Q: What does MS2 give for Cs2TlInCl4 (P2/m) (at the lattice parameters of Cs2TlInBr4)?
A: The calculated electronic band gap is 3.37 eV.

Q: What does DSH give for GaAlBP3 (P3m1)?
A: The calculated minimum direct band gap is 1.892 eV.

Measurements on MgGeO3 (R-3) find a longitudinal speed of sound of 7.97 km/s (ilmenite structure, polycrystal) and a transverse speed of sound of 4.21 km/s (ilmenite structure, polycrystal).
Task: estimate the PET-OMAD-S (machine-learned potential) result for magnesium metagermanate ilmenite.
Answer: C44 81.61 GPa, ν_H 0.269, v_L (polycrystal) 7.816 km/s, S-wave velocity of the polycrystalline material 4.395 km/s and Debye temperature from elastic constants 680.6 K

Task: estimate the LDA result for MgCd2HgSeTe3 (Cm).
Answer: V/N 31.7 Å³/atom

Q: What does r²SCAN give for Hf4AuGaN2 (P-6m2)?
A: The phonon resistivity ρ_ph perpendicular to c at T = 300 K is 22.77 μΩ·cm, the phonon-limited resistivity along the c axis at 300 K is 84.28 μΩ·cm, the electron-phonon coupling constant λ is 0.386 and the average distance an electron travels between collisions at 300 K is 6.861 nm.

Task: estimate the HSE06 result for RbLiSnCl6 (P312) (at 4 GPa).
Answer: calculated minimum direct band gap 4.416 eV

Task: estimate the rVV10 result for Nb3MoS8 (R3m) (under biaxial strain of +1.5% in the (0001) plane).
Answer: minimum optical phonon frequency ω_min at the Γ point (imaginary modes negative) 82.30 1/cm

Q: What does r2SCAN+D3(BJ) give for Hf2Se3Te (P3m1) (-0.75% uniaxial strain along [1-100])?
A: The unit-cell edge length a is 3.780 angstrom, the c is 12.76 angstrom, the D_calc is 7.551 g/cm^3, the mean nearest-neighbour distance is 2.696 angstrom, the shortest Te–neighbor distance in the first coordination shell is 2.867 angstrom and the maximum first-shell Te–neighbour separation r_max is 2.874 angstrom.

Task: estimate the HSE06 result for Rb2CaMgF6 (Fm-3m) (P = 3 GPa).
Answer: minimum optical phonon frequency ω_min at the Γ point (imaginary modes negative) 79.27 1/cm

Experiment gives CuAl (C2/m) a volume of 14.03 Å³/atom (diffraction).
Q: What does EAM (force field) give for CuAl (Pmma) (remark: doubtful: it relaxed to a cell whose proportions differ from the given one's by over 8%)?
A: The V/N is 14.5 Å³/atom.

Task: estimate the r²SCAN result for Cd3MgS2Se2 (P3m1).
Answer: minimum optical phonon frequency ω_min at the Γ point (imaginary modes negative) 31.98 1/cm, mean κ_lat (T = 300 K) 7.849 W/(m K), phonon thermal conductivity κ_ph in the plane normal to c at 300 K 8.721 W/(m K), κ_L along the c axis at 300 K 6.104 W/(m K) and isotropic average of the lattice thermal conductivity tensor at 300 K in the absence of isotopic disorder 8.117 W/(m K)

Q: What does HISS give for AgCuZnSiTe4 (I-4)?
A: The calculated electronic band gap is 1.26 eV.

Q: What does SCAN+rVV10 give for Tl3In5S4 (P3m1)?
A: The density of states within about 0.4 eV of the Fermi energy is 0.198 states/eV per atom and the mixing energy relative to In2S and Tl2S in the P-3m1 structure is -10.97 meV atom⁻¹.

Q: What does PBEsol give for NaTlFe2Se4 (C2) (at the lattice parameters of NaTlFe2S4) (remark: without LO-TO splitting)?
A: The highest Γ-point phonon frequency is 371 1/cm.

Q: What does rev-vdW-DF2 give for InSCl (R3m)?
A: The V/N is 27.7 Å³/atom.

Q: What does LDA give for dizirconium carbide (Zr2C) (P-3m1) (remark: doubtful: it includes the strain energy of another functional's geometry)?
A: The ΔE_f is -0.62 eV atom⁻¹.